First-principles data

We ran BEEF-vdW on KAl2TaO6 [R-3] and found that its theoretical energy band gap is 4.22 eV. We ran r²SCAN+D3(BJ) on TiSe2 [P6_3mc, hexagonal] (-1.6% biaxial strain in the (0001) plane) and found that its theoretical energy band gap is 0.00 eV. As measured, unstrained TiSe2 (1T, normal state (1x1x1), P-3m1) has a band gap of 0.08 eV (300 K, ARPES). When In4NSb3 [R3m, rhombohedral] (at 3 GPa) is calculated with PBEsol, the theoretical energy band gap is 0.00 eV. We ran HSE06 on RbYbO2 [R-3m, rhombohedral] (remark: doubtful: two programs disagree under PBEsol; 4f levels left out) and found that its theoretical energy band gap is 5.17 eV. We ran PBEsol on Rb2UBr6 [Fm-3m, cubic] (+4.5% biaxial strain in the (001) plane) (remark: doubtful: the gap is so narrow that the bands may be crossed or inverted) and found that its theoretical energy band gap is 0.02 eV. When V2ReS6 [Cm] (+1.5% uniaxial strain along [010]) is calculated with PBEsol+DMFT, the theoretical energy band gap is 0.00 eV. We ran HSE06 on Sc5Bi4S [I4/mmm, tetragonal] (on the lattice of Sc5Sb4S) and found that its theoretical energy band gap is 0.00 eV. We ran DD-r²SCANH on LiTiRhSn [F-43m] and found that its theoretical energy band gap is 1.49 eV. We ran HSE06+D3(BJ) on ZrPt2Se3Te3 [P31m, trigonal] (on the lattice of TiPt2Se3Te3) (remark: doubtful) and found that its theoretical energy band gap is 0.35 eV. When ReMo3S8 [Imm2] is calculated with r²SCAN+D3(BJ)-ATM, the theoretical energy band gap is 0.00 eV. When GaAlSTeSe [P1] (-1% biaxial strain in the (100) plane) is calculated with HSE06, the theoretical energy band gap is 2.87 eV. When rock salt YN [Fm-3m, cubic] (+2% uniaxial strain along [001], other dimensions held) is calculated with HSE06, the theoretical energy band gap is 1.08 eV. When unstrained YN (Fm-3m) is measured, the band gap is 1.5 eV.